Computed values

HSE06@PBE gives tetragonal Al<sub>4</sub>P<sub>2</sub>AsSb (P-42m, #111) a calculated bandgap energy of 1.2 eV. PBE gives high-temperature clinoenstatite (MgSiO<sub>3</sub>) (-0.5% axial strain in the [100] direction) a longest O bond length in the first coordination shell of 1.681 Å and a mean strain normal to the load axis of 0.155 %. SevenNet-l3i5 (machine-learned potential) predicts that trigonal CuScS<sub>2</sub> (P3m1, #156) has an average volume per atom of 18 Å³/atom. In experiments on it, the volume is 18.40 Å³/atom (diffraction). PBE gives tetragonal NiMnAl<sub>2</sub> (P4/mmm, #123) (-3% (100) biaxial strain) a density of states within about 0.2 eV of the Fermi energy of 0.470 states/eV per atom, a ⟨v<sub>F</sub>⟩ of 4.343 10⁵ m/s, a spin polarisation in the vicinity of the Fermi level of -19.10 %, a maximum site-projected spin moment of 2.115 μB, an E(ε) − E(0) of 18.56 meV atom⁻¹ and a half-trace of the in-plane stress tensor (compression negative) of -7.531 GPa. PET-OMat-S (machine-learned potential) predicts that tetragonal PtFe<sub>2</sub>Ru (P4/mmm, #123) (+1.6% axial strain in the [110] direction) has an E(ε) − E(0) of 2.040 meV atom⁻¹ and a uniaxial normal stress (compression negative) of 3.054 GPa. PBE+U gives orthorhombic MnAgRbF<sub>6</sub> (Imma, #74) a maximum site-projected spin moment of 3.580 μB. MACE-MPA-0 (machine-learned potential) predicts that MgCdGaAl3O8 (R3m) has an average volume per atom of 11 Å³/atom. PBEsol predicts that HfTaW2Si4 (Pmmm) has an average volume per atom of 15 Å³/atom. PBEsol predicts that SnSi4C5 (P3m1) (-1.2% biaxial strain in the (0001) plane) has an average volume per atom of 11 Å³/atom. revPBE gives Pt2Sb3 (P63/mmc) (remark: doubtful) a density of states within about 0.2 eV of the Fermi energy of 0.594 states/eV per atom. PBE gives K2OsF5Br (I4mm) a ΔH<sub>f</sub> of -2.0 eV per atom. revTPSS predicts that a sheet of As (+3% uniaxial strain in its plane, at right angles to a shortest lattice vector, other dimensions held) has an electron affinity of 3.7 eV. r2SCAN gives TaVO5 (Pm) (at 4.5 GPa) an a of 3.731 Å, a b of 3.586 Å, a lattice parameter c of 6.270 Å, a theoretical density of 6.265 g cm⁻³, an average distance from each atom to its closest neighbor of 1.807 Å and a volume change of -4.598 %. PBEsol gives PbSiCSn (P3m1) (on the lattice of GeSiCSn) a density of states within about 0.2 eV of the Fermi energy of 0.325 states/eV per atom and a ⟨v<sub>F</sub>⟩ of 4.295 10⁵ m/s. SevenNet-0 (machine-learned potential) predicts that orthorhombic ordered AlSe<sub>0.5</sub>S<sub>0.5</sub> (Pmn2<sub>1</sub>, #31) has a lowest q = 0 optical phonon frequency ν<sub>opt</sub> (minus sign if imaginary) of 48.42 cm⁻¹. BLYP gives hexagonal ordered MnSe<sub>0.5</sub>Te<sub>0.5</sub> (P-6m2, #187) (+1% biaxial strain parallel to (11-20), zero out-of-plane strain) (remark: doubtful) a density of states within about 0.2 eV of the Fermi energy of 0.092 states/eV per atom. rev-vdW-DF2 gives SnGe2N4 (R3m) an electron effective mass m* of 0.12 m_0. PBEsol gives rhombohedral Cu<sub>3</sub>Ni (R-3m, #166) (-2% (0001) biaxial strain) an a of 2.445 Å, a lattice parameter c of 24.92 Å, a theoretical density of 9.624 g cm⁻³, an average distance from each atom to its closest neighbor of 2.445 Å, a shortest Ni–neighbor distance in the first coordination shell of 2.445 Å and a longest Ni bond length in the first coordination shell of 2.487 Å. PBE predicts that Hf2V3In4 (P63/mcm) has a total magnetic moment per atom of 0.0 Bohr magnetons per atom. PBE gives monoclinic Hg<sub>2</sub>Cd<sub>2</sub>S<sub>2</sub>TeSe (Pm, #6) (+2.4% [001] uniaxial strain, lateral dimensions fixed) an E(ε) − E(0) of 3.262 meV atom⁻¹ and a uniaxial normal stress (compression negative) of 1.586 GPa. PET-OMat-S (machine-learned potential) gives Sn5Ge7 (C2) a ΔH<sub>f</sub> of 0.1 eV per atom. PBE gives NbRu2IrO8 (Cmm2) (+2% uniaxial strain along [001], other dimensions held) a calculated bandgap energy of 0.0 eV. MACE-MPA-0 (machine-learned potential) predicts that tetragonal Al<sub>9</sub>NiAgIr (P4mm, #99) has a Voigt–Reuss–Hill shear modulus of 21.35 GPa, a VRH Young's modulus of 60.33 GPa, an elastic constant C<sub>11</sub> of 168.5 GPa, an elastic constant C<sub>12</sub> of 87.68 GPa, an elastic constant C<sub>13</sub> of 89.85 GPa and an elastic constant C<sub>33</sub> of 168.7 GPa. PBE predicts that a 2D sheet of PbCl<sub>2</sub> (under an in-plane biaxial strain of +4.5%) has an ionization energy of 7.4 eV.